Computed values

Within BEEF-vdW, orthorhombic PdSn2 (space group Pnnm) is found to have a ΔHf of -0.3 eV atom⁻¹. In experiments on PdSn2 (I41/acd), the formation enthalpy is -150 kJ/mol, or -0.518 eV per atom (at 300 K, by direct drop calorimetry).

OsCu5 (space group Cmmm) was studied in DFT (PBEsol), where its wavenumber of the lowest-lying optical phonon at the Brillouin zone centre (negative if imaginary) equals 130.0 cm⁻¹.

Within hybrid DFT (HSE06), Ca3SiO (space group Imma) (-2% biaxial strain in the (001) plane) is found to have a calculated energy band gap of 0.5 eV. In the lab, unstrained Ca3SiO (Imma) shows a band gap of 0.87 eV (powder, diffuse reflectance).

tetragonal Sr3Zn (space group P4/mmm) was studied in hybrid DFT (HSE06), where its calculated energy band gap equals 0.0 eV.

Within MACE-MPA-0+D3(BJ) (machine-learned potential), BaSr2Pb3S6 (space group C2/m) is found to have a shear modulus (VRH average) of 28.06 GPa, a VRH-averaged elastic modulus E of 70.83 GPa, a Poisson's ratio (Hill) of 0.262, a longitudinal sound speed in the polycrystalline material of 3.917 km/s, a vt (polycrystal) of 2.223 km/s and an elastic-constant Debye temperature TD of 243.9 K.

Within DFT (PBEsol), ZrNi6Al (space group P4/mmm) (+3% biaxial strain in the (110) plane) (remark: without LO-TO splitting) is found to have a highest phonon wavenumber at q = 0 (without LO–TO splitting) of 314 cm⁻¹.

Within HISS, rhombohedral CsBiIn2Br6 (space group R3) is found to have a second-order elastic constant C13 of 9.69 GPa, a second-order elastic constant C33 of 13.49 GPa, a second-order elastic constant C44 of 3.99 GPa and a Poisson's ratio (Hill) of 0.433.

BaPtSe (space group P63/mmc) was studied in DFT (r2SCAN), where its cell volume per atom equals 26 Å³/atom.